Computed values

1. hexagonal Ti2PtCuAl2 (P-6m2): DFT-LDA theoretical VBM–CBM gap 0.00 eV
2. tetragonal Mg2SnSiN4 (I-42m), pressurized to 4 GPa: DFT (PBEsol) theoretical VBM–CBM gap 1.44 eV
3. Sc2FePd (P4/mmm): OFR2 theoretical VBM–CBM gap 0.00 eV
4. rhombohedral Ba2RhCu2 (R-3m): HSE12 theoretical VBM–CBM gap 0.00 eV
5. tetragonal Li3NbO4 (I-42m): DSH theoretical VBM–CBM gap 9.03 eV
6. Na2Te5 (C2/m): WC theoretical VBM–CBM gap 0.00 eV
7. Sn3S2Te4 (P3m1): vdW-DF3-opt2 theoretical VBM–CBM gap 0.00 eV
8. trigonal Cd7HgSe8 (P3m1): DD-PBE0 theoretical VBM–CBM gap 1.04 eV
9. rhombohedral MgSnTe2 (R-3m), pressurized to 1 GPa: DFT-LDA theoretical VBM–CBM gap 0.00 eV
10. SmCu2Ge2 (I4/mmm): WC (remark: not the ground state) theoretical VBM–CBM gap 0.00 eV
11. monoclinic Li2ZnScInSe4S (Cm): r2SCAN0 theoretical VBM–CBM gap 3.86 eV
12. 3R-NbS2, +3% [11-20]/[0001] shear strain: HSE06+D3(BJ) theoretical VBM–CBM gap 0.00 eV; vs experiment: unstrained NbS2 (P63/mmc): band gap = 0 eV (a metal, no gap)
13. tetragonal In2Y6Ga3Si (I4mm): HSE12+SOC theoretical VBM–CBM gap 0.00 eV
14. Ti2Pt2S6TeSe (Cm), on the lattice of Sn2Pt2S6TeSe: rVV10 (remark: doubtful: the gap is so narrow that the bands may be crossed or inverted) theoretical VBM–CBM gap 0.05 eV
15. tetragonal ScHfTaO6 (P42nm), uniaxial [100] strain of +4.5%: hybrid DFT (HSE06) theoretical VBM–CBM gap 4.94 eV
16. hexagonal TaCuGe (P63/mmc): hybrid DFT (HSE06) theoretical VBM–CBM gap 0.00 eV